- Ag1 Hf1 Pt2 in I4/mmm: LAK V/N 17.3 A^3/atom
- Mo2GaC in R3m: PET-OMAD-S (machine-learned potential) (remark: without LO-TO splitting) highest Γ-point phonon frequency 651 cm-1
- Pb3 S3 Se2 Sn2 in R3m, at a pressure of 2 GPa: PBEsol (remark: without LO-TO splitting) highest Γ-point phonon frequency 235 cm-1
- Cd1 Hg3 Mg1 S5 in R3m, (101̄0)-plane biaxial strain: -4.5%: BEEF-vdW V/N 25.4 A^3/atom
- Cu1 In1 Mg2 S4 in I4̄2m: PBEsol V/N 21.6 A^3/atom
- Nb1 Ni5 in F4̄3m: HSE06 V/N 11.5 A^3/atom
- VHfS3Se in P3m1: vdW-DF-cx magnetization M 0.17 μB/atom
- As1 C2 Se1 Ti4 in P6̄m2: r²SCAN V/N 13.3 A^3/atom
- Se1 Ti2 in P6₃/mmc, ε_biax = -3.6% in the (0001) plane, all other strains zero: HSE06 (remark: without LO-TO splitting) highest Γ-point phonon frequency 374 cm-1
- InSb3SeTe5 in Pm: vdW-DF3-opt2 calculated bandgap 0.00 eV
- Al1 Fe2 Ge1 in P4/mmm: optB86b-vdW magnetization M 0.03 μB/atom
- O2 S1 in Aea2, at a pressure of 2 GPa: r2SCAN+D4 V/N 15.1 A^3/atom [measured: O2 S1 (Aea2) at ambient pressure: volume = 18.45 Å³/atom (143 K, diffraction)]